Calculated properties

TiTaC2 (space group R-3m, rhombohedral) | r²SCAN | volume per atom: 10.6 Å³/atom
sodium tellurate(IV) (space group P21/c, monoclinic) | an optimally tuned hybrid (PBE-based) | SR exact-exchange weight from optimal tuning: 28.0 % | position variance ⟨r²⟩ − ⟨r⟩² of the tuning Wannier function: 0.95 Å²
Y2TcH6 (space group Fm-3m, cubic) | isotropic Eliashberg theory in r2SCAN | r2SCAN-based critical temperature within the isotropic Migdal–Eliashberg formalism: 21.3 K
Ra2BaF6 (space group P-3m1) | r2SCAN, of the electrons alone, at long wavelengths | refraction index: 1.512 | double refraction: 0.000
NaCu2TaSe4 (space group P-42m, tetragonal) | r2SCAN, of the electrons alone, at long wavelengths | double refraction: 0.494 | refraction index: 2.231
SnICl (space group P21/c, monoclinic) | rev-vdW-DF2 | density: 4.89 g/cc | E_hull (compound itself excluded from the hull): 20 meV atom⁻¹
BiAl(BO3)2 (space group R-3, rhombohedral) | r²SCAN | ΔEf: -2.48 eV/atom
Li2PdCl5 (space group C2/m, monoclinic) | r2SCAN+rVV10 | minimum plasma energy over polarizations: 0.10 eV | solar-weighted absorptance of a planar surface: 64 % | localized surface plasmon resonance quality factor −ε1/ε2 at 633 nm: 0.00 | 633 nm reflectivity: 34 % | VLT of a 10 nm film: 73 %
LiHgB3O6 (space group P21/c, monoclinic) | HSE | calculated band-gap energy: 5.30 eV
AgReO4 (space group Cmcm) | r²SCAN | volume per atom: 16.9 Å³/atom; vs lab value: AgReO4 (I41/a): volume 14.18 Å³/atom (297 K, diffraction)
NaNdTi2O6 (space group Pmc21) | r²SCAN | electronic dielectric constant: 5.43 | lowest zone-centre optical mode frequency: 100 cm^-1 | frequency of the highest optical mode at the Γ point (LO–TO splitting included): 881 cm^-1 | mean polar phonon frequency: 147 cm^-1
LaNiIn3Sn (space group Cmcm) | r²SCAN | ΔEf: -0.48 eV/atom
NbMo2Al (space group Ama2, orthorhombic) | r2SCAN+rVV10 | volume per atom: 15.8 Å³/atom
Sc3Ni3Ga3H2 (space group P-62m, hexagonal) | r²SCAN | ω_max(Γ) without LO-TO splitting: 1288 cm^-1 | min. optical phonon freq.: 133 cm^-1 | in-phase vibration frequency of H and its periodic replicas: 1136 cm^-1
CsLaMo2O8 (space group P4/nnc, tetragonal) | r²SCAN | volume per atom: 17.3 Å³/atom
Li2ZnGe (space group P63/mmc, hexagonal) | r2SCAN+rVV10 | ΔEf: -0.38 eV/atom